Simulation summary

| Formula | Symmetry | Case | Method | Remark | Result | lab value |
|---|---|---|---|---|---|---|
| Mg3S2Se | I-4m2 | - | DFT (PBEsol) | - | volume 23.7 Å³ per atom | - |
| scandium aluminum nitride Sc2AlN3 | I4/mmm | - | DFT (PBE) | - | shear modulus (Hill average) 154.7 GPa; Young's modulus (Hill average) 369.9 GPa; elastic constant C11 419.2 GPa; elastic constant C12 53.15 GPa; elastic constant C13 126.7 GPa | - |
| GeSiO4 | P-3m1 | - | DFT (PBE) | - | lattice constant a 5.438 Å; lattice constant c 8.989 Å; density 2.376 g/cm³; mean distance to the nearest neighbour 1.660 Å; shortest distance from Si to its first shell of neighbours 1.618 Å; longest distance from Si to its first shell of neighbours 1.645 Å | - |
| intermetallic Zr2Ag | I4/mmm | at 1.5 gigapascals | DFT (PBEsol) | - | lattice constant a 3.185 Å; lattice constant c 12.00 Å; density 7.920 g/cm³; mean distance to the nearest neighbour 2.978 Å; shortest distance from Zr to its first shell of neighbours 2.978 Å; longest distance from Zr to its first shell of neighbours 3.185 Å | Zr2Ag (MoSi2 type, I4/mmm) at ambient pressure: a = 3.246, c = 12.004 Å |
| HfSi3C4 | P3m1 | - | DFT (PBEsol) | - | mean electron effective mass 0.42 electron masses | - |
| In2GaAl3N6 | Cm | -1.5% biaxial strain in the (001) plane | PET-OMat-S (machine-learned potential) | - | energy relative to the unstrained cell 5.310 meV/atom; mean in-plane stress, positive in tension -4.663 GPa | - |
| Mn2Bi2O3Se2 | I4/mmm | uniaxially strained by +2% along [100] | DFT (PBE) | not the ground state | lattice constant c 19.28 Å; density 7.721 g/cm³; mean distance to the nearest neighbour 2.325 Å; shortest distance from Bi to its first shell of neighbours 2.355 Å; longest distance from Bi to its first shell of neighbours 2.383 Å; mean transverse strain -0.737 % | - |
| intermetallic W4Mo2Ir3Ag3 | Pm | - | rSCAN | - | volume 15.3 Å³ per atom | - |
| vanadium tungsten niobium carbide V2WNb2C5 | R-3m | under biaxial strain of -1% in the (0001) plane | DFT (PBEsol) | - | lattice constant a 3.020 Å; lattice constant c 37.47 Å; density 8.947 g/cm³; mean distance to the nearest neighbour 2.126 Å; shortest distance from C to its first shell of neighbours 2.082 Å; longest distance from C to its first shell of neighbours 2.206 Å | - |
| hafnium niobium nitride HfNbN2 | P4/mmm | - | DFT (PBEsol) | - | lattice constant a 3.135 Å; lattice constant c 4.440 Å; density 11.39 g/cm³; mean distance to the nearest neighbour 2.217 Å; shortest distance from Hf to its first shell of neighbours 2.217 Å; longest distance from Hf to its first shell of neighbours 2.220 Å | - |
| Nb3VN4 | P-6m2 | - | RPBE | doubtful: it includes the strain energy of another functional's geometry | formation energy -1.14 eV per atom | - |
| yttrium aluminum oxide Y3AlO6 | Cm | - | HSE06@PBE | - | calculated smallest direct gap 5.632 eV | - |
| cubic perovskite CrPbO3 | Pm-3m | with the lattice vectors of PbTiO3 | DFT (PBEsol) | - | density of states within about 0.2 eV of the Fermi level 0.644 states/eV per atom; spin polarisation near the Fermi level 100 %; largest spin moment on one atom 1.885 μB | unstrained CrPbO3 (cubic perovskite, Pm-3m): ordered moment = 2.2 μB (powder, for Cr, neutron diffraction) |
| hafnium zirconium titanium nitride HfZrTiN3 | P3m1 | under biaxial strain of -3% in the (0001) plane | DFT (PBEsol) | - | volume 10.5 Å³ per atom | - |
| L12 Al3Li | - | [001]–[110] shear strain: +6.75% | rev-vdW-DF2 | doubtful | mean Fermi velocity 11.44 10⁵ m/s | - |
| magnesium zinc oxide MgZnO2 | R3m | under biaxial strain of +0.8% in the (0001) plane | DFT (PBEsol) | - | energy relative to the unstrained cell 1.069 meV/atom; mean in-plane stress, positive in tension 1.989 GPa | - |
| BaVSe3 | P63/mmc | no spin | WC | - | density of states within about 0.2 eV of the Fermi level 1.073 states/eV per atom | - |
| cobalt platinum germanide CoPt3Ge4 | Pm | under biaxial strain of +2.25% in the (001) plane | DFT (PBEsol) | doubtful: the average over energy may be far from the value at the Fermi level itself, and can even change the other way | density of states within about 0.2 eV of the Fermi level 0.367 states/eV per atom | - |
| Pt2Y | Fd-3m | - | DFT (PBE) | - | formation energy -1.09 eV per atom | - |
| intermetallic Ag3Cu3Sn2 | Pm | - | PET-MAD-S 1.6 (machine-learned potential) | - | lowest optical phonon at the zone centre (negative if imaginary) 46.49 cm⁻¹ | - |
| Ge3Si11 | Imm2 | - | GFN1-xTB (tight binding) | doubtful | mean electron effective mass 0.49 electron masses | - |
| orthorhombic zinc silicon nitride | - | - | rev-vdW-DF2 | - | mean electron effective mass 0.33 electron masses | - |
| barium manganese antimonide BaMnSb2 | I4/mmm | (001) plane strained biaxially by +3%, remaining dimensions unchanged | DFT-LDA | - | calculated band gap 0.00 eV | - |
| intermetallic Li2Ag4ZnPb | R-3m | - | RPBE+D3+SOC | doubtful: it includes the strain energy of another functional's geometry | formation energy -0.23 eV per atom | - |
| In2AlP3 | P3m1 | +1.6% uniaxial strain along [0001], other dimensions held | WC | - | calculated smallest direct gap 0.811 eV | - |
| PtZrS2Se2 | C2/m | (100) plane strained biaxially by +1%, remaining dimensions unchanged | PBE+D3(BJ) | - | mean distance to the nearest neighbour 2.497 Å; shortest distance from Se to its first shell of neighbours 2.561 Å; longest distance from Se to its first shell of neighbours 2.694 Å | - |
| rock salt strontium oxide | - | uniaxially strained by -1% along [001] | DFT (PBEsol) | without LO-TO splitting | highest zone-center phonon frequency 231 cm⁻¹ | unstrained SrO (Fm-3m): highest zone-centre phonon = 224.2 cm⁻¹ (TO mode) |
| Pb4SSe3 | I4/mmm | uniaxially strained by +2.25% along [001] | DFT (PBEsol) | - | energy relative to the unstrained cell 5.317 meV/atom; uniaxial stress, positive in tension 2.640 GPa | - |
| Ti3Ta2Nb3C4 | P3m1 | +3.6% biaxial strain in the (0001) plane | DFT-LDA | - | density of states within about 0.4 eV of the Fermi level 0.791 states/eV per atom | - |
| ilmenite-type LiNbO3 | R-3 | - | DFT (PBE) | doubtful | mean electron effective mass 2.31 electron masses | - |
| TiGeSi | Fdd2 | - | DFT (PBEsol) | - | longest distance from Si to its first shell of neighbours 2.814 Å | - |
| GaIn3Te2Se2 | C2 | under biaxial strain of +0.75% in the (010) plane | DFT (PBEsol) | - | lattice constant a 10.61 Å; lattice constant b 8.122 Å; lattice constant c 6.720 Å; density 6.123 g/cm³; mean distance to the nearest neighbour 2.735 Å; shortest distance from Ga to its first shell of neighbours 2.450 Å | - |